Calculated properties

DFT (r2SCAN) predicts that In₂PAs in #156 has an atomic volume of 27.1 Å³ per atom. DFT (PBE) gives ZnGeN₂ in #160 an atomic volume of 12.0 Å³ per atom. Measurements on ZnGeN2 (Pna21) find a volume of 11.40 Å³/atom (diffraction). DFT (r2SCAN) gives In₂GaAlO₆ in #187 an atomic volume of 11.2 Å³ per atom. DFT (PBEsol) predicts that HfTiSe₄ in #141 has an atomic volume of 25.1 Å³ per atom. r²SCAN+D3(BJ) gives TiMo₃S₈ in #187 an atomic volume of 18.1 Å³ per atom. DFT (r2SCAN) gives AgInBi₂ in #187 an atomic volume of 28.7 Å³ per atom. DFT (PBE) gives ZrSi₇C₈ in #160 an atomic volume of 11.2 Å³ per atom. DFT (LDA) predicts that NiClI in #160 (under an applied pressure of 1 GPa) has an atomic volume of 21.2 Å³ per atom.